formula  symmetry  case  experimental value  theory  remark  result
CsCaCO3F  P-6m2  -  -  r²SCAN  -  softest optical mode frequency at q = 0 (negative if unstable) -100.3 cm-1; average high-frequency dielectric constant 2.528; orientationally averaged refractive index in the long-wavelength limit 1.590; signed birefringence (nε − nω) -0.107
Pt5Au  P4/mmm  +2.4% biaxial strain in the (001) plane, other dimensions held  -  PBEsol  -  softest optical mode frequency at q = 0 (negative if unstable) 41.65 cm-1
CsPN2  Fd-3m  -  -  PBEsol  -  softest optical mode frequency at q = 0 (negative if unstable) 141.3 cm-1
lithium aluminum telluride (LiAlTe2)  P-3m1  -  -  HSE06  doubtful: it includes the strain energy of another functional's geometry  E_f -0.7 eV per atom
KIrS2  R-3m  -  -  PBEsol  -  softest optical mode frequency at q = 0 (negative if unstable) 109.1 cm-1; average high-frequency dielectric constant 9.118; orientationally averaged refractive index in the long-wavelength limit 3.019
LaSc2LuO6  P3m1  -  -  r²SCAN+D3(BJ)  -  conduction-band effective mass 1.16 mₑ
SrCrF6  R-3  -  SrCrF6 (R-3m): volume 12.52 Å³/atom (diffraction)  PBEsol  doubtful: it relaxed to a cell whose proportions differ from the given one's by over 8%  mean atomic volume 17 A^3/atom
Mn2Co4In5Ga  I4/mmm  -  -  HSEsol  -  calculated band gap 0.0 eV
NaIrS2  P-3m1  -  -  PET-OMAD-S (machine-learned potential)  without LO-TO splitting  highest phonon wavenumber at q = 0 (without LO–TO splitting) 342 cm-1
GaAl3N3As  Cm  -  -  PBEsol  without LO-TO splitting  highest phonon wavenumber at q = 0 (without LO–TO splitting) 636 cm-1
Li2CdSiSe4  I-42m  -  -  PBEsol  -  hole effective mass mh* harmonically averaged over directions 1.208 mₑ; isotropic shear modulus μ (Hill approximation) 14.63 GPa; VRH Young's modulus 38.90 GPa; C11 56.71 GPa; C12 38.30 GPa
BaSrSn2Se4  P2/m  -  -  PBEsol  -  conduction-band effective mass 0.21 mₑ
Mg2CuInS4  I-42m  -  -  PET-OMat-S (machine-learned potential)  -  isotropic shear modulus μ (Hill approximation) 22.37 GPa; VRH Young's modulus 59.64 GPa; C11 77.28 GPa; C12 51.41 GPa; C13 50.64 GPa; C33 76.69 GPa
MnCr2Se4  P-1  -  -  SCAN+rVV10  doubtful  hole effective mass mh* harmonically averaged over directions 0.418 mₑ
BaSrIr2Ge6  Amm2  -  -  r²SCAN  -  near-Fermi-level density of states (DOS, window half-width ≈ 0.4 eV) 0.372 states/eV per atom; frequency of the highest optical mode at Γ in the computed cell 237.6 cm-1; E_mix (ref. BaIrGe3 and SrIrGe3, both I4mm) 2.218 meV per atom
ordered MgSe0.5Te0.5  P-4m2  -  -  SCAN  -  mean atomic volume 30 A^3/atom
Hf2TaTiN2  Amm2  on the lattice of Hf2ZrTiN2  -  r²SCAN+D3(BJ)  -  near-Fermi-level density of states (DOS, window half-width ≈ 0.2 eV) 0.403 states/eV per atom
LaMo2Si2C  P4/mmm  +0.8% uniaxial strain along [110]  -  r²SCAN  -  unit-cell parameter a 4.246 Å; cell length c 5.473 Å; density 6.715 g/cm³; mean NN distance 2.340 Å; distance from lanthanum to the closest atom in its first coordination shell 2.737 Å; maximum first-shell La–neighbour separation r_max 2.737 Å
HgZn4Se2Te3  R3m  -2.4% uniaxial strain along [11-20]  -  PET-OMat-S+D3(BJ) (machine-learned potential)  -  mean atomic volume 27 A^3/atom
Ba2CdWO6  I4/m  at 6 GPa  -  PBEsol  -  softest optical mode frequency at q = 0 (negative if unstable) 58.80 cm-1
HfTaN  Pmn21  on the lattice of HfZrN  -  r²SCAN+SOC  -  calculated band gap 0.0 eV
Cd4SiGeO8  F-43m  -  -  r²SCAN+D3(BJ)  -  average high-frequency dielectric constant 4.183; orientationally averaged refractive index in the long-wavelength limit 2.045; signed birefringence (nε − nω) 0.000
GaI2  C2/m  -  -  rVV10  -  average distance from I to the nearest atom 2.660 Å
PdCuAl2  P4/mmm  -  -  r²SCAN  -  mean atomic volume 14 A^3/atom